Computed values

compound & space group & case & measured & theory & remark & result \\
\hline
Sc4CaSrO8 & Amm2 & - & - & DFT (r2SCAN) & - & mean electron effective mass 0.82 m_e \\
ScIrAl & P-62m & - & - & DFT (r2SCAN) & without LO-TO splitting & highest zone-center phonon frequency 350 cm-1 \\
C10H10CuN2S8 & P-1 & - & - & DFT (r2SCAN) & - & density of states within about 0.4 eV of the Fermi level 0.153 states/eV per atom \\
AlPtCoRh & Pmmm & ++− spin pattern & - & hybrid DFT (HSE06) & - & net magnetic moment 0.22 μB/atom \\
Ga5Ni2RhRu2 & R-3m & under uniaxial strain of +1% in the [0001] direction & - & OFR2 & - & volume 12.9 Å³/atom \\
AsGaSe2Te & R3m & at 8 GPa & - & rev-vdW-DF2 & - & density of states within about 0.2 eV of the Fermi level 0.259 states/eV per atom \\
TlPVO4 & C2/c & - & - & DFT (r2SCAN) & - & calculated gap between filled and empty bands at the mesh's k-points, which can be wider than the band gap (0 if under 0.1 eV) 1.65 eV \\
Cd2MgTe3 & C2 & [100], [010] shear strain component = +4.5% & - & DFT-PBEsol & - & calculated band gap 0.60 eV \\
Al3Ag7 & C2/m & - & - & PET-MAD-S 1.6 (machine-learned potential) & - & formation energy -0.02 eV/atom \\
Ni5Lu & P6/mmm & under uniaxial strain of +2% in the [0001] direction & unstrained Ni5Lu (P6/mmm): volume = 13.39 Å³/atom (diffraction) & hybrid DFT (HSE06) & doubtful & volume 13.5 Å³/atom \\
beta-O & R-3m & - & - & PBEsol+D3 & - & volume 14.9 Å³/atom \\
SnGeS2Se2 & - & nanosheet & - & DFT (r2SCAN) & - & electron affinity 5.68 eV \\
FePS & P21/c & - & - & B3PW91 & - & calculated smallest direct gap 2.004 eV \\
Hf2WC2N & Imm2 & - & - & r2SCAN+SOC & - & formation energy -0.94 eV/atom \\
Al4CuNi & C2/m & - & - & PET-OMat-S (machine-learned potential) & - & formation energy -0.22 eV/atom \\
La3Ni2O6 & I4/mmm & at 4 GPa & La3Ni2O6 (I4/mmm) at ambient pressure: volume = 13.83 Å³/atom (298 K, diffraction) & DFT-PBEsol & - & volume 13.0 Å³/atom \\
WNb11 & Immm & P = 10 GPa & - & DFT (r2SCAN) & - & volume 16.9 Å³/atom \\
tetragonal SiS2 & - & - & volume = 21.34 Å³/atom (diffraction) & r2SCAN+D3(BJ)-ATM & - & volume 21.7 Å³/atom \\
PdCsO6Br & P312 & - & - & vdW-DF-cx & - & calculated smallest direct gap 1.138 eV \\
Pd3Ba2 & R-3m & - & - & DFT (r2SCAN) & - & volume 28.9 Å³/atom \\
VSe & Cmcm & - & - & WC & - & largest spin moment on one atom 2.015 μB \\
MnSc2TeO8 & Cmmm & without spin polarization & - & TASK & - & reflectance at 589 nm 24.93 %; refractive index at 589 nm 2.953; extinction coefficient at 589 nm 0.332; refractive index at 193 nm 2.016; extinction coefficient at 193 nm 0.736 \\
Ge3Si & P2_1/m & -2% isotropic strain within the (001) plane & - & DFT-PBEsol & - & volume 21.5 Å³/atom \\
Ta2GeSeTe & P3m1 & - & - & rev-vdW-DF2 & without LO-TO splitting & highest zone-center phonon frequency 269 cm-1 \\
Cu6Sc2Ge & C2/m & P = 9 GPa & - & DFT-PBEsol & - & calculated band gap 0.00 eV \\
Pt3TeS3Se2 & P3m1 & -3% biaxial strain in the (0001) plane, other dimensions held & - & HSE06+D3(BJ) & - & calculated band gap 0.00 eV \\
Cd2Sn4S3Te3 & P3m1 & constrained to the Sn4Ge2S3Te3 lattice & - & DFT (LDA) & - & density of states within about 0.4 eV of the Fermi level 0.185 states/eV per atom \\
ZrTiFe2Ir2Al2 & P-4m2 & - & - & hybrid DFT (HSE06) & - & calculated smallest direct gap 1.672 eV \\
Mo2TaC2 & R-3m & - & - & DFT (r2SCAN) & - & density 11.03 g/cm³; mean distance to the nearest neighbour 2.138 Å; lattice constant a 3.055 Å; lattice constant c 22.18 Å; mean distance from the Ta site to its 6 nearest neighbours 2.210 Å \\
FeMn3B3C & Pm & (001) in-plane biaxial strain of +2.4%, no out-of-plane cell relaxation & - & HISS & - & calculated band gap 0.00 eV \\
MoKRbCl4Br2 & C2 & under uniaxial strain of -2.4% in the [001] direction & - & HISS & - & net magnetic moment 0.22 μB/atom \\
CuAg6 & C2/m & - & - & PET-MAD-S 1.6 (machine-learned potential) & - & lowest optical phonon at the zone centre (negative if imaginary) 60.03 cm⁻¹ \\